Calculated properties

HSE12s gives EuMn2Sb2 [P-3m1] (remark: not the ground state) a largest spin moment on one atom of 7.068 μB.
HSE06 hybrid DFT predicts that orthorhombic ordered KVBr₂.₅Cl₀.₅ [Amm2] (remark: not the ground state) has a largest spin moment on one atom of 2.637 μB.
vdW-DF2 gives spinel Ni₂GeO₄ (at 16 GPa) a largest spin moment on one atom of 1.569 μB. As measured, Ni2GeO4 (spinel, Fd-3m) at ambient pressure has an ordered moment of 2.2 μB (for Ni, neutron diffraction).
HSE06 hybrid DFT gives tetragonal Rb₂MnF₅Br [I4mm] a largest spin moment on one atom of 2.981 μB.
DFT (PBEsol) gives triclinic CuV₂O₆ [P-1] (-1% uniaxial strain along [001]) a largest spin moment on one atom of 0.560 μB, an energy relative to the unstrained cell of 0.222 meV/atom and a uniaxial stress, positive in tension of -0.550 GPa. Experimentally, unstrained CuV2O6 (triclinic, P-1) has an ordered moment of 0.72 μB (for Cu, 0 K, powder neutron diffraction with NMR extrapolation).
v2-sregTM predicts that trigonal Mg₃Mn₃Se₄Te₂ [P3m1] (+3% biaxial strain in the (0001) plane, other dimensions held) (remark: not the ground state) has a largest spin moment on one atom of 4.439 μB.
PBEsol+SOC gives Ba3NiO4 [R-3c] a largest spin moment on one atom of 1.249 μB and a largest orbital moment on one atom, in size of 0.111 μB.
HSE06 hybrid DFT predicts that Fr2MoOI5 [I4mm] (-4.5% uniaxial strain along [110], other dimensions held) (remark: not the ground state) has a largest spin moment on one atom of 0.472 μB, an energy relative to the unstrained cell of 3.359 meV/atom and a uniaxial stress, positive in tension of -0.552 GPa.
BLYP+U predicts that rhombohedral NaGdSe₂ [R-3m] (-2.4% biaxial strain in the (0001) plane, other dimensions held) has a largest spin moment on one atom of 6.865 μB.
AM05+U predicts that rhombohedral LaFeO₃ has a largest spin moment on one atom of 4.416 μB. When LaFeO3 (Pnma) is measured, the ordered moment is 4 μB (for Fe, 290 K, neutron powder diffraction).
PBEsol+U gives anhydrous copper nitroprusside (FeCuC₅N₆O) (-2.4% biaxial strain in the (001) plane) a largest spin moment on one atom of 0.719 μB.
DFT-LDA predicts that HfVI6 [C2/m] (+1.5% biaxial strain in the (0001) plane) has a largest spin moment on one atom of 2.687 μB.
PBEsol+U+SOC predicts that trigonal Na₂NiO₂ [P-3m1] has a largest spin moment on one atom of 1.661 μB and a largest orbital moment on one atom, in size of 0.182 μB.
r2SCAN meta-GGA predicts that ilmenite-type CoTiO₃ has a largest spin moment on one atom of 2.604 μB. When it is measured, the ordered moment is 3.08 μB (ilmenite, for Co, 1.5 K, neutron powder diffraction).
rMS-RPBEl predicts that wolframite-type NiMoO₄ (remark: not the ground state) has a largest spin moment on one atom of 1.635 μB. When NiMoO4 (C2/m) is measured, the ordered moment is 1.62 μB (for Ni, 1.5 K, neutron powder diffraction).
TASK predicts that monoclinic Ca₂VO₃ [C2/m] has a largest spin moment on one atom of 2.625 μB.
N12-SX gives MoN2F4 [P-1] (at 4 GPa) a largest spin moment on one atom of 1.741 μB.
r2SCAN meta-GGA predicts that orthorhombic ordered FrMnBr₀.₅Cl₂.₅ [Amm2] (+2.4% uniaxial strain along [100]) (remark: not the ground state) has a largest spin moment on one atom of 4.568 μB, an energy relative to the unstrained cell of 2.498 meV/atom and a uniaxial stress, positive in tension of 1.075 GPa.
r2SCAN meta-GGA gives rhombohedral NbMo₂CrO₆ [R3] (on the lattice of VMo2CrO6) (remark: doubtful: two programs disagree under PBEsol) a largest spin moment on one atom of 2.089 μB.
HSE12s predicts that rhombohedral ZnMn₃Te₄ [R3m] (remark: not the ground state) has a largest spin moment on one atom of 4.610 μB.
HSE06 hybrid DFT predicts that triclinic MnCr₂Se₄ [P-1] (-1% biaxial strain in the (001) plane) has a largest spin moment on one atom of 4.344 μB.
HSE06 hybrid DFT gives monoclinic MoBr₃ [C2/m] a largest spin moment on one atom of 2.503 μB.
r2SCANh predicts that monoclinic SrTiF₅ [C2/c] (at 6 GPa) has a largest spin moment on one atom of 0.748 μB.
HSE06 hybrid DFT predicts that NdInOSe2 [P4/nmm] (at 3 GPa) has a largest spin moment on one atom of 2.830 μB.